- Ti3Ir2NiAl3 (No. 189), +4.5% isotropic strain within the (0001) plane: LDA theoretical electronic band gap 0.00 eV
- Li2Hg2PSb (No. 160): r²SCAN heat of formation -0.31 eV/atom
- In3Ga5P2As6 (R3m), -0.8% biaxial strain in the (0001) plane: HSE06 theoretical lowest direct bandgap 0.674 eV, total energy per atom referenced to zero strain 1.471 meV/atom, average in-plane normal stress (+ tensile, − compressive) -1.229 GPa
- Ag2HOCl (No. 99): HSE06+D3(BJ) theoretical lowest direct bandgap 3.312 eV
- Ba3P2O8 (R-3m), +6.75% shear strain between [1-100] and [11-20]: HSE06 theoretical electronic band gap 7.01 eV
- Zr2V2CN (No. 10): SG4 DOS near EF (about ±0.2 eV) 0.650 states/eV per atom
- wurtzite cadmium telluride (No. 186), +3% isotropic strain within the (11-20) plane: SevenNet-l3i5 (machine-learned potential) lowest zone-center optical phonon frequency (negative if imaginary) 28.39 cm-1
- CsRbCd2P2 (No. 99): r²SCAN hole eff. mass (directional harmonic avg.) 0.521 m_0
- BeHgMg2S4 (R3m): r2SCAN-L hole eff. mass (directional harmonic avg.) 0.601 m_0
- MgAlAsO (No. 29): PBEsol (remark: doubtful) static relative permittivity 13.2
- KHI2 (No. 140): PBEsol (remark: without LO-TO splitting) highest-frequency Γ mode without LO–TO splitting 896 cm-1
- K2Tl3InCl6 (No. 5): PBEsol lowest zone-center optical phonon frequency (negative if imaginary) 16.34 cm-1, mean high-frequency relative permittivity 3.935, isotropically averaged refractive index n(λ → ∞) 1.984
- HfTi4Mn (C2/m), -3.6% biaxial strain in the (001) plane, other dimensions held: MACE-MPA-0 (machine-learned potential) (remark: without LO-TO splitting) highest-frequency Γ mode without LO–TO splitting 258 cm-1
- MoGaSb (No. 107), lattice parameters set to MoAlSb values: r²SCAN DOS near EF (about ±0.2 eV) 0.122 states/eV per atom, isotropically averaged Drude plasma energy 1.577 eV, ħω_p,ab 1.479 eV, unscreened plasma frequency along c 1.756 eV, orientationally averaged ρλ figure of merit 82.15 10⁻¹⁶ Ω m², ρ0λ within the basal plane 90.66 10⁻¹⁶ Ω m²
- 3R-WS2 (R3m), +1.5% biaxial strain in the (0001) plane: r2SCAN+D3(BJ) unit cell dimension a 3.218 Å, length of lattice vector c 18.42 Å, mass density 7.477 g/cc, average nearest-neighbour interatomic distance 2.416 Å, minimum distance from W to its nearest neighbors 2.416 Å, longest W–neighbour distance in the first coordination sphere 2.416 Å; vs experiment: unstrained WS2 (3R, R3m): a = 3.149, c = 18.434 Å, density 7.73 g/cm³
- Zn2HgSe2Te (No. 8): SOGGA heat of formation -0.36 eV/atom
- C54 TiGe2 (Fddd), +1% biaxial strain in the (100) plane: r²SCAN atomic volume 16.1 Å3/atom; vs experiment: unstrained TiGe2 (Fddd): volume 15.97 Å³/atom (diffraction)
- Na2CuPS4 (I-4): SCAN+rVV10 atomic volume 20.2 Å3/atom
- Au2InGaSe4 (No. 121): r²SCAN atomic volume 26.1 Å3/atom
- copper(II) fluoride (No. 64): r2SCAN+D3(BJ) atomic volume 11.2 Å3/atom; vs experiment: CuF2 (P21/c): volume 11.45 Å³/atom (diffraction)
- CsRb2AgF4 (No. 44): r2SCAN+D3(BJ) heat of formation -2.43 eV/atom
- In4AlP4As (No. 44): HSE06 theoretical electronic band gap 1.48 eV
- D019 WCo3 (No. 194), uniaxially strained by -2% along [0001]: r²SCAN lowest zone-center optical phonon frequency (negative if imaginary) 89.05 cm-1
- MgCu2SiSe4 (Pmn21), +4.5% shear strain between [010] and [100]: PBEsol (remark: without LO-TO splitting) highest-frequency Γ mode without LO–TO splitting 409 cm-1